Benchmark for C7H10I2N2OSe (P-1)

Volume: experiment: 13.38 Å³/atom (150 K, diffraction) | calculated: r²SCAN+rVV10 13.12 Å³/atom